According to DFT-PBEsol, neutral interstitial silicon in monoclinic GeSi3 [C2/m, no. 12] (periodic cell with 32 atoms) has a largest shift of a host atom of 0.276 Å.

At the DFT-PBEsol level, the (110) CsCl-type RuSi surface [Pm-3m, no. 221] (d_slab = 8.2 Å) shows a mean distance to the nearest neighbour of 2.469 Å, a distance between the film's outermost nuclei of 6.226 Å and a shortest distance between two atoms of 2.421 Å.

According to DFT-PBEsol, the (110) CsCl-type FeRh surface (d_slab = 8.5 Å) (remark: doubtful: it includes the strain energy of another functional's geometry) has a surface energy of 2.2 J/m2.

At the DFT-PBE level, C substituting for N (site 1 of 3) in Hf2Zr3N5 [C2/m] (6.67% C) shows a density of states within about 0.4 eV of the Fermi level of 0.320 states/eV per atom.

At the DFT-PBEsol level, monoclinic Mn2O7V2 [C2/m, no. 12] shows a lattice constant a of 6.240 Å, a lattice constant b of 8.634 Å and a lattice constant c of 5.009 Å. In experiments on Mn2O7V2 (C2/m), a = 6.713, b = 8.725, c = 4.969 Å (beta, monoclinic, diffraction, on the paper's own axes).

According to DFT-PBE, the (110) CsCl-type AuMg surface (d_slab = 18.7 Å) has a mean distance to the nearest neighbour of 2.839 Å, a distance between the film's outermost nuclei of 16.36 Å and a shortest distance between two atoms of 2.788 Å.

According to DFT-HSE06, a two-dimensional (2D) nanosheet of OTl2 has a theoretical widest gap near the Fermi level of 1.534 eV and a theoretical gap between filled and empty levels of 1.534 eV.

According to r²SCAN+rVV10, cubic Pb3SnTe4 [Pm-3m, no. 221] (remark: doubtful: the gap is so narrow that the bands may be inverted) has a hole mass (harmonic mean over directions) of 0.030 m_e.

According to SevenNet-l3i5 (machine-learned potential), the (001) orthorhombic CHf3N2 surface [Immm, no. 71] (d_slab = 19.3 Å) has a surface energy of 1.9 J/m2.

According to PET-OMAD-S (machine-learned potential), the (010) surface of CaHfPt2 [Amm2] (8.5 Å film) has a surface energy of 1.3 J/m2.

According to HSEsol, a two-dimensional (2D) nanosheet of Se3Te3TiW2 has a theoretical band gap of 0.0 eV.

At the PBE+D3(BJ) level, TiSnSSe3 [Cm] shows a density of states within about 0.2 eV of the Fermi level of 0.308 states/eV per atom.